DFT results

crystal	space group	functional	remark	result	measured
Co-Pt compound Co4Pt5	I4/mmm, #139	r²SCAN	-	largest atomic moment 2.19 μB; magnetisation 0.96 T; size of the spin polarisation at Fermi level 42 %; lead of parallel spins over the best other order 94 meV per magnetic atom	-
strontium manganese oxide Sr7Mn4O15	P21/c, #14	r2SCAN+U	-	largest atomic moment 2.49 μB; magnetisation 0.00 T; lead of parallel spins over the best other order -25 meV per magnetic atom	-
1T-Li2NiO2	-	r2SCAN+U	-	largest atomic moment 1.69 μB; magnetisation 0.00 T; lead of parallel spins over the best other order -1 meV per magnetic atom	-
Gd2CuTiO6	P21/c	r2SCAN+U	-	largest atomic moment 6.86 μB; magnetisation 0.00 T; lead of parallel spins over the best other order -4 meV per magnetic atom	-
cobalt iron oxide Co3FeO4	Pm-3m, #221	r²SCAN	-	largest atomic moment 3.52 μB; magnetisation 0.00 T	-
Ca4Al3CrSiBO14	P1, #1	r2SCAN+U	the magnetic order is undecided	largest atomic moment 1.47 μB; magnetisation 0.08 T; lead of parallel spins over the best other order 0.0 meV per magnetic atom	-
Nb3V3O8	P-1	r2SCAN+U	-	largest atomic moment 2.19 μB; magnetisation 0.00 T; lead of parallel spins over the best other order -52 meV per magnetic atom	-
Fe-Al compound Fe5Al3	Im-3m, #229	r²SCAN	-	largest atomic moment 2.77 μB; magnetisation 1.41 T; size of the spin polarisation at Fermi level 50 %; lead of parallel spins over the best other order 23 meV per magnetic atom	-
Ba4SrFeSb2O12	Fmm2	r2SCAN+U	the magnetic order is undecided	largest atomic moment 3.15 μB; magnetisation 0.00 T; lead of parallel spins over the best other order -1 meV per magnetic atom	-
LaNiO2	P4/mmm	r²SCAN	-	largest atomic moment 0.97 μB; magnetisation 0.00 T; size of the spin polarisation at Fermi level 0.00 %; lead of parallel spins over the best other order -76 meV per magnetic atom	-
technetium manganese silicide TcMn3Si4	R3, #146	r²SCAN	-	largest atomic moment 2.60 μB; magnetisation 0.88 T; size of the spin polarisation at Fermi level 10 %; lead of parallel spins over the best other order 32 meV per magnetic atom	-
sodium calcium nitride NaCaN4	I41/amd, #141	r²SCAN	-	largest atomic moment 0.15 μB; magnetisation 0.00 T; size of the spin polarisation at Fermi level 0.00 %; lead of parallel spins over the best other order -14 meV per magnetic atom	-
Fe-Co-Ni compound Fe4Co3Ni	Im-3m, #229	r²SCAN	-	largest atomic moment 3.09 μB; magnetisation 2.35 T; size of the spin polarisation at Fermi level 67 %; lead of parallel spins over the best other order 176 meV per magnetic atom	-
WSCl2	Cmcm, #63	r2SCAN+U+rVV10	-	largest atomic moment 1.11 μB; magnetisation 0.00 T; lead of parallel spins over the best other order -1.1 meV per magnetic atom	-
wolframite-type nickel(II) molybdate	P2/c, #13	r2SCAN+U	-	largest atomic moment 1.69 μB; magnetisation 0.00 T; lead of parallel spins over the best other order -10 meV per magnetic atom	NiMoO4 (C2/m): ordered moment = 1.62 μB (for Ni, 1.5 K, neutron powder diffraction)
lanthanum bismuth oxide La4Bi2O3	P42/nnm, #134	r2SCAN+rVV10	the magnetic order is undecided	largest atomic moment 0.05 μB; magnetisation 0.04 T; size of the spin polarisation at Fermi level 2 %	-